In the lab, Pd2In3 (P-3m1) shows a formation enthalpy of -285 kJ/mol (300 K, high-temperature direct drop calorimetry). At the MACE-MPA-0 (a learned potential that was trained on PBE), at its own relaxed structure and not DFT's level, Pd2In3 (space group P-3m1) shows an energy of formation of -0.48 eV/atom.
According to DFT (LDA), delafossite CuAlO2 (space group R-3m) has an energy of formation of -2.36 eV/atom.